First-principles data

Formula, Space group, System, Functional, Average volume per atom [Å^3/atom], expt.
TiPtSi, F-43m, -, DFT (LDA), 16.3, -
Be2Si2P3Sb, C2, -, hybrid DFT (HSE06), 18.3, -
InBiS2, P2/c, -, PET-OMat-S (machine-learned potential), 26.4, -
AuGaSTe, Cc, -, DFT (r2SCAN), 26.3, -
magnesium boron nitride, P4/mmm, -, vdW-DF-cx, 10.7, Mg3BN3 (P63/mmc): volume 12.46 Å³/atom (diffraction)
Tl2SnTe, I-42d, -, DFT (r2SCAN), 39.3, -
ZnSiSe3, R-3, -, DFT (PBEsol), 21.3, -
GaSb3N3As, P3m1, -, HSE12s, 20.5, -
SrMnIrP2, I-4m2, -, DFT (PBEsol), 17.2, -
Ga3AlAsSb3, P3m1, uniaxial [11-20] strain of -3%, DFT (PBEsol), 26.8, -
MgZn3Ge4As8, P1, -, hybrid DFT (HSE06), 23.3, -
La3Y2LuSb3P3, Cm, -, hybrid DFT (HSE06), 28.2, -
NaAg3ZrSe4, P-43m, -, SCAN, 27.5, -
Tl3In5S4, P3m1, -, SCAN+rVV10, 27.0, -
VMo, Fd-3m, -, HSE03, 14.2, -
BeZnI3Br, P1, -, rVV10, 34.3, -